We ran r2SCAN meta-GGA on PrRu3B2 [P6/mmm] and found that its V/N is 13.5 Å^3/atom. When PrRu3B2 (P6/mmm) is measured, the volume is 13.32 Å³/atom (diffraction).
We ran r2SCAN meta-GGA on UPb2CaO6 [P21/c] and found that its V/N is 15.7 Å^3/atom.
When chalcopyrite CuBSe2 is calculated with r2SCAN+rVV10, the V/N is 16.7 Å^3/atom.
We ran r2SCAN meta-GGA on ZnRe2O8 [P-3m1] and found that its V/N is 16.3 Å^3/atom.
When ThAcB2C2 [C2/m] is calculated with r2SCAN meta-GGA, the V/N is 16.8 Å^3/atom.
When CaLaCuO4 [I4mm] is calculated with r2SCAN meta-GGA, the V/N is 12.5 Å^3/atom.
We ran r2SCAN+rVV10 on PbSrSe2 [R-3m] and found that its V/N is 29.9 Å^3/atom.
When YBaLiTe3 [Cmcm] is calculated with r2SCAN+rVV10, the V/N is 32.0 Å^3/atom.
We ran r2SCAN meta-GGA on gamma-Ca2SiO4 [Pnma] and found that its V/N is 13.7 Å^3/atom. In the lab, it shows a volume of 14.02 Å³/atom (diffraction).
We ran r2SCAN meta-GGA on SrCsF3 [Pm-3m] and found that its V/N is 21.6 Å^3/atom.
We ran optB86b-vdW on Sn7HgF32 [P4/mmm] and found that its V/N is 13.6 Å^3/atom.
We ran r2SCAN+rVV10 on CaHf4C3Bi2 [P-3m1] and found that its V/N is 17.7 Å^3/atom.
When CoLaSi [P4/nmm] is calculated with r2SCAN+rVV10, the V/N is 19.7 Å^3/atom.
We ran DFT (PBE) on Bi3Ba2 [Immm] and found that its V/N is 39.7 Å^3/atom. As measured, it has a volume of 38.43 Å³/atom (293 K, diffraction).
We ran DFT (PBE) on BaIr2B2 [I4/mmm] and found that its V/N is 17.9 Å^3/atom.
We ran DFT (PBEsol) on Mg2Zr [I4/mmm] and found that its V/N is 21.7 Å^3/atom.
We ran r2SCAN+rVV10 on Li2ZrMoO6 [R3] and found that its V/N is 10.6 Å^3/atom.
We ran rev-vdW-DF2 on ZrScBBr2 [R3m] and found that its V/N is 21.1 Å^3/atom.
We ran r2SCAN+rVV10 on AuAgI2 [Ibam] and found that its V/N is 31.5 Å^3/atom.
When Al2Au2Ba3 [Immm] is calculated with r2SCAN meta-GGA, the V/N is 32.5 Å^3/atom.
When AlSrNaTeO6 [I-4] is calculated with r2SCAN meta-GGA, the V/N is 11.1 Å^3/atom.
We ran DFT (PBE) on ThSe [Fm-3m] and found that its V/N is 26.2 Å^3/atom. Measurements on ThSe (Fm-3m) find a volume of 25.35 Å³/atom (diffraction).
We ran r2SCAN meta-GGA on ZrNa2As2 [P-3m1] and found that its V/N is 22.9 Å^3/atom.
We ran r2SCAN meta-GGA on Mo2AlNaO8 [C2/c] and found that its V/N is 14.0 Å^3/atom. Experiment gives it a volume of 14.07 Å³/atom (diffraction).